Simulation summary

rutile SnO2 (P42/mnm), +1.2% biaxial strain in the (110) plane by rigid-ion Morse (force field) → lowest zone-centre optic mode frequency (negative when imaginary) 169.0 cm-1
CoAgCu2Al6 (P3m1), +4.5% shear strain between [1-100] and [11-20] by PET-OMAD-S (machine-learned potential) → strain energy Es 5.321 meV atom⁻¹, shear stress 2.528 GPa
ZrSi5C2Ge4 (Pm) by DFT-PBEsol → average volume per atom 16.7 Å3/atom
rhombohedral In1 Sb1 Se1 Te2 (R3m) by PET-MAD-S 1.6+D3(BJ) (machine-learned potential) → average volume per atom 29.7 Å3/atom
rutile VO2 (P42/mnm), +1% uniaxial strain along [001] by DFT-PBEsol → mean ε_trans -0.286 %
TiSSe (P3m1) by DFT-PBEsol → electronic DOS in a window of about ±0.2 eV centered on the Fermi energy 0.264 states/eV per atom, average electron speed at the Fermi level 3.799 10⁵ m/s
2H-CuAlO2 (P63/mmc), -2.4% biaxial strain in the (0001) plane by DFT-r2SCAN (remark: without LO-TO splitting) → highest phonon wavenumber at q = 0 (without LO–TO splitting) 894 cm-1 [measured: unstrained CuAlO2 (delafossite, R-3m): highest zone-centre phonon 767 cm⁻¹ (powder, Raman spectroscopy)]
orthorhombic Hg3 Se2 Te1 (Imm2) by SevenNet-l3i5 (machine-learned potential) → bulk modulus B0 40 GPa
double perovskite Ba2LiReO6 (Fm-3m) by vdW-DF-C09 → theoretical minimum direct band gap 1.892 eV
B2 cobalt aluminide (Pm-3m), ε = +2.25% along [001], all other strain components zero by DFT-PBEsol (remark: without LO-TO splitting) → highest phonon wavenumber at q = 0 (without LO–TO splitting) 329 cm-1
ordered WSe0.5Te1.5, 2D sheet, +1.5% in-plane uniaxial strain perpendicular to the shortest lattice vector by HSE06@PBE → theoretical minimum direct band gap 1.603 eV
cubic Cl1 O4 Tl1 (F-43m) by DFT-PBE → average volume per atom 19.7 Å3/atom [measured: volume 18.36 Å³/atom (diffraction)]
ZrS2 (zirconium disulfide), 2D sheet by GFN1-xTB (tight binding) → lowest zone-centre optic mode frequency (negative when imaginary) 124.0 cm-1
orthorhombic K1 O6 Sc1 Zr2 (Amm2) by SevenNet-l3i5 (machine-learned potential) (remark: without LO-TO splitting) → highest phonon wavenumber at q = 0 (without LO–TO splitting) 759 cm-1
CsCl-type titanium aluminide by DFT (LDA) → electronic DOS in a window of about ±0.2 eV centered on the Fermi energy 1.160 states/eV per atom, average electron speed at the Fermi level 2.684 10⁵ m/s, total-energy difference E − E_P-6m2 -25.26 meV atom⁻¹
monoclinic Ge2 N4 Si1 (Cc), -4.5% biaxial strain parallel to (010), zero out-of-plane strain by DFT-PBEsol (remark: doubtful) → strain energy Es 77.46 meV atom⁻¹